1. Ba1 Mg1 Te2 (R-3m): DFT-PBEsol bulk modulus 40 GPa
2. Al4 N5 Sc1 (I-4m2): LDA (VWN) computed smallest direct gap 2.517 eV [lab value: Al0.8Sc0.2N (alloy, P63mc): band gap 5.0 eV (film, absorption edge from spectroscopic ellipsometry)]